C₁₈H₃₂CdN₆O₈ (space group No. 5) / r²SCAN+rVV10 / average Bader volume of N 13.0 Å^3 / average Bader volume of H 5.7 Å^3 / average Bader volume of Cd 15.7 Å^3 / average Bader volume of C 7.2 Å^3 / average Bader volume of O 17.5 Å^3
CH3NH3InCl3 (space group Pm) / r²SCAN+rVV10 / atomic volume 13 Å³/atom
Cu₂MgSbS₄ (space group No. 121) / r2SCAN / zz component of the S electric-field-gradient tensor in its principal axis system 10.5 ×10²¹ V/m² / S quadrupolar asymmetry parameter η_Q 0.27 / size of the S NMR quadrupolar coupling C_Q 17.6 MHz / highest zero-field quadrupole resonance frequency of the S nuclei 8.88 MHz
Mn₅V(PO₄)₆ (space group No. 1) / r²SCAN+U / atomic volume 12 Å³/atom
BaHfGe₂O₇ (space group No. 5) / r2SCAN / shear modulus G 53.1 GPa / tensile modulus 137 GPa / Poisson's ratio σ 0.30 / density ρ 6.02 g/cm³ / bulk modulus 104 GPa / universal anisotropy factor A_U 1.9
Ca3SiO (space group Pm-3m) / r²SCAN shifted to the HSE06 gap / coefficient of direct absorption for 589 nm light 26 per μm / ideal PCE at 0.5 μm absorber thickness (direct transitions only) 12.6 %
Cs₃Pu₃SnS₈ (space group No. 166) / r²SCAN+rVV10 / J_s 0.36 T / spin polarisation P(E_F) 84 %
CaAuInGa (space group No. 38) / r2SCAN / theoretical band gap with SOC 0.00 eV
Ca2Ir4ZnP3 (space group P-4m2), 193Ir Mössbauer spectrum / r2SCAN / ⟨δ⟩ relative to Ir metal 0.09 mm/s
NiIrZnGa (space group No. 216), 193Ir nuclear gamma resonance (NGR) spectrum / r2SCAN / Ir IS vs. Ir metal -0.37 mm/s / QS(Ir) 0.00 mm/s
Mg₂PdBi (space group No. 123) / r2SCAN / unscreened Drude plasma energy 7.29 eV / lowest unscreened intraband plasma energy over electric-field directions 6.60 eV / lowest bulk plasmon energy 12.04 eV / plasmonic figure of merit −ε′/ε″ at 633 nm 2.1 / fraction of incident sunlight absorbed by an opaque specimen 20 % / visible light transmittance of a 10 nm film 34 %
CaSc₂Pd₉ (space group No. 123) / r2SCAN / ⟨q_Bader⟩(Ca) 1.33 e / ⟨q_Bader⟩(Sc) 1.67 e / ⟨q_Bader⟩(Pd) -0.52 e
Hf₄CoPt (space group No. 97) / r2SCAN / magnetization M 0.0 Bohr magnetons per atom
La₃ScO (space group No. 221) / r²SCAN+rVV10 (remark: metallic, and in good metals electrons carry most of the heat) / electronic thermal conductivity at 300 K from the Wiedemann–Franz law (r2SCAN) 24 W m-1 K-1 / ratio of bulk modulus to shear modulus 1.88 / longitudinal speed of sound 4.13 km s⁻¹ / transverse sound velocity 2.30 km s⁻¹ / mean sound speed 2.56 km s⁻¹ / θ_D 256 K / minimum phonon thermal conductivity 0.55 W m-1 K-1
NiRh₂Pt (space group No. 123) / r2SCAN / ΔH_f 0.0 eV/atom
K₄CaPu₃O₈ (space group No. 166) / r2SCAN / μ_Pu 4.14 μ_B
Hg₂Mn₃O₈ (space group No. 12) / r²SCAN+U / atomic volume 12 Å³/atom
Hf2ZnIn (space group P4/mmm) / r2SCAN / density of states at the Fermi level 0.79 per eV per atom
Ba₂TbNbO₆ (space group No. 87) / r2SCAN / density ρ 6.80 g/cm³
BaMo2(PO4)3 (space group R-3c) / r²SCAN+U / magnetization M 0.3 Bohr magnetons per atom
Zr₂CSb (space group No. 194) / r2SCAN / 450 nm reflectance 46 % / 550 nm reflectance 49 % / 633 nm reflectance 57 % / 650 nm reflectance 58 %
Tl₂SrBe₂F₈ (space group No. 5) / r²SCAN+rVV10 / zz component of the Be electric-field-gradient tensor in its principal axis system -0.06 ×10²¹ V/m² / Be quadrupolar asymmetry parameter η_Q 1 / size of the Be NMR quadrupolar coupling C_Q 0.077 MHz / highest zero-field quadrupole resonance frequency of the Be nuclei 0.044 MHz
Ba₃InGaGe₂ (space group No. 44) / r2SCAN (remark: metallic, and in good metals electrons carry most of the heat) / ratio of bulk modulus to shear modulus 1.59 / longitudinal speed of sound 3.49 km s⁻¹ / transverse sound velocity 2.04 km s⁻¹ / mean sound speed 2.26 km s⁻¹ / θ_D 210 K / minimum phonon thermal conductivity 0.41 W m-1 K-1
ICl (space group No. 14) / r²SCAN+rVV10 / atomic volume 33 Å³/atom; vs measured: volume 35.72 Å³/atom (diffraction)
Rb₃Cd₂SnF₉ (space group No. 164) / HSE06 / theoretical lowest direct bandgap 4.26 eV / theoretical band gap with SOC 3.33 eV / theoretical smallest direct gap including spin–orbit coupling (SOC) 4.25 eV
NaBaBi (space group No. 189) / r²SCAN+rVV10 shifted to the HSE06 gap / theoretical absorption onset relative to the band gap 0.24 eV / direct absorption onset at α = 10 μm⁻¹ 1.75 eV / coefficient of direct absorption for 589 nm light 22 per μm / ideal PCE at 0.5 μm absorber thickness (direct transitions only) 24.2 %
SrAg₂ (space group No. 191) / r2SCAN / 450 nm reflectance 62 % / 550 nm reflectance 67 % / 633 nm reflectance 62 % / 650 nm reflectance 61 %
Au₂HfTe₃ (space group No. 11) / r²SCAN+rVV10 / theoretical energy band gap 0.0 eV
Cs₂SrSnO₄ (space group No. 82) / r²SCAN shifted to the HSE06 gap / ordinary-ray index of refraction at a wavelength of 589 nm 1.77 / n_c(589 nm) 1.74
Cu₂CdSnSeS₃ (space group No. 8) / HSE06 / theoretical lowest direct bandgap 0.98 eV / theoretical band gap with SOC 0.96 eV / theoretical smallest direct gap including spin–orbit coupling (SOC) 0.96 eV
CaCoGa₃ (space group No. 12) / r2SCAN (remark: metallic, and in good metals electrons carry most of the heat) / ratio of bulk modulus to shear modulus 1.82 / longitudinal speed of sound 4.89 km s⁻¹ / transverse sound velocity 2.75 km s⁻¹ / mean sound speed 3.06 km s⁻¹ / θ_D 351 K / minimum phonon thermal conductivity 0.86 W m-1 K-1
Ge5As2Te8 (space group P-3m1) / r²SCAN+rVV10 / density ρ 6.33 g/cm³; vs measured: density 6.3 g/cm³ (trigonal, X-ray density)